compound  space group  system  measured  theory  remark  result
TiCo  Pm-3m, cubic  ε_biax = +1.5% in the (001) plane, all other strains zero  -  PBEsol  without LO-TO splitting  highest phonon wavenumber at q = 0 (without LO–TO splitting) 222 cm⁻¹
Al3As2Sb  P3m1, trigonal  ε_biax = +1.5% in the (10-10) plane, all other strains zero  -  r²SCAN  -  CBM effective mass 0.12 m_e
Sn3Si5  Pm  -  -  GFN1-xTB (tight binding)  -  atomic volume 25.5 Å³/atom
carborundum  P3m1, trigonal  -  SiC (8H, P63mc): band gap = 2.86 eV (indirect, exciton gap)  HSE06@PBE  -  theoretical band gap 1.49 eV
hexagonal cadmium(II) selenide  -  -  bulk modulus = 53 GPa (wurtzite)  Stillinger-Weber (force field)  -  bulk modulus K 54 GPa
chloromagnesite (anhydrous magnesium chloride)  -  -  -  r2SCAN+D3(BJ)-ATM  -  direction-averaged hole mass mh (harmonic mean) 1.365 m_e
W2GeSi3  Cmmm, orthorhombic  under uniaxial strain of -2% in the [100] direction  -  SevenNet-0 (machine-learned potential)  -  strain energy 2.256 meV per atom; uniaxial normal stress (compression negative) -2.591 GPa
InAlN2  Pm, monoclinic  -  -  PBEsol  -  mean In-site bond distance (CN = 6) 2.271 angstrom
Sc3AlN4  Cmmm, orthorhombic  ε_biax = -1.6% in the (001) plane  -  PBEsol  -  a 6.075 angstrom; unit-cell parameter b 8.663 angstrom; length of lattice vector c 3.125 angstrom; crystal density 4.400 g/cm³; mean distance to the closest neighbouring atom 2.146 angstrom; minimum distance from Sc to its nearest neighbors 2.167 angstrom
elemental sulfur  P3221, trigonal  -  S (Fddd): volume = 25.78 Å³/atom (diffraction)  PBE+D3(BJ)  -  atomic volume 23.3 Å³/atom
In2GaAlO6  Cm, monoclinic  ε_biax = +1% in the (100) plane  -  PBE  -  theoretical band gap 1.57 eV
PbSiC2  P3m1, trigonal  -  -  PBE  -  a 3.407 angstrom; length of lattice vector c 5.710 angstrom; crystal density 7.504 g/cm³; mean distance to the closest neighbouring atom 1.987 angstrom; minimum distance from Pb to its nearest neighbors 2.195 angstrom; longest center-to-vertex distance in the Pb coordination polyhedron 2.327 angstrom
Sn2GeSi  Pmm2, orthorhombic  -  -  PBE  -  formation energy from the elements 0.11 eV/atom
CoNiO4  R-3m  -4.5% uniaxial strain along [11-20]  -  WC  -  net magnetization 0.17 μB per atom
cadmium metastannate  R32, rhombohedral  under uniaxial strain of +1.5% in the [1-100] direction  -  PBEsol  -  atomic volume 13.0 Å³/atom
CsAgO  I4/mmm, tetragonal  -  -  TPSS  doubtful  direction-averaged hole mass mh (harmonic mean) 2.541 m_e
Mn3Fe3GaGe  P4mm  +0.75% biaxial strain in the (001) plane  -  PBE  -  atomic volume 12.2 Å³/atom
NbMoS3Se  P3m1, trigonal  -  -  PBE+D3(BJ)  -  average DOS within approximately ±0.2 eV of the Fermi level 0.453 states/eV per atom
Cd2MnSeTe2  Imm2, orthorhombic  ε_biax = -3% in the (001) plane, all other strains zero  -  LDA  doubtful: the gap is so narrow that the bands may be inverted  CBM effective mass 0.20 m_e
rock-salt VN  Fm-3m  -  formation enthalpy = -218 kJ/mol (face centred cubic)  LDA  doubtful: it includes the strain energy of another functional's geometry  formation energy from the elements -1.66 eV/atom
Ca2SnGeF8  P4mm  -  -  r2SCAN+rVV10  -  theoretical band gap 4.13 eV
Bi4PO4Br  C2/m, monoclinic  -  -  PBE+D3  doubtful: the gap is so narrow that the bands may be inverted  CBM effective mass 0.14 m_e
rhombohedral cesium tribromogermanate  R3m, rhombohedral  -  -  PBE  -  atomic volume 37.9 Å³/atom
SnSi4C5  R3m, rhombohedral  -  -  LDA  -  wavenumber of the lowest-lying optical phonon at the Brillouin zone centre (negative if imaginary) 100.6 cm⁻¹